Computed values

| Compound | Symmetry | experiment | Functional | Volume [Å^3/atom] |
|---|---|---|---|---|
| TaNb<sub>2</sub>Mo<sub>3</sub> | Pmma | - | GGA-PBEsol | 16 |
| Pt<sub>2</sub>CuGa | P4/mmm | - | WC | 14 |
| MgZn<sub>3</sub>O<sub>4</sub> | C2/m | - | GGA-PBEsol | 12 |
| Mg<sub>2</sub>La<sub>4</sub>HgSn | Pmmm | - | r2SCAN+D3(BJ) | 30 |
| Ag5Cu3 | R-3m | - | r²SCAN | 15 |
| SnAu<sub>2</sub>F<sub>8</sub> | P-1 | - | r2SCAN+D3(BJ) | 15 |
| RhPd | P-3m1 | - | r²SCAN | 14 |
| HfZr<sub>3</sub>Ir<sub>4</sub>Ni<sub>4</sub> | Cm | - | PET-OMat-S (machine-learned potential) | 16 |
| MnAgIn<sub>2</sub>Se<sub>2</sub>S<sub>2</sub> | Fmm2 | - | MACE-MPA-0 (machine-learned potential) | 27 |
| cubic RuSe<sub>2</sub> | - | volume = 17.41 Å³/atom (diffraction) | GGA-PBEsol | 17 |
| Al<sub>3</sub>GaP<sub>3</sub>Sb | Amm2 | - | GFN1-xTB (tight binding) | 22 |
| MoPd5 | Cmmm | - | MEAM (force field) | 15 |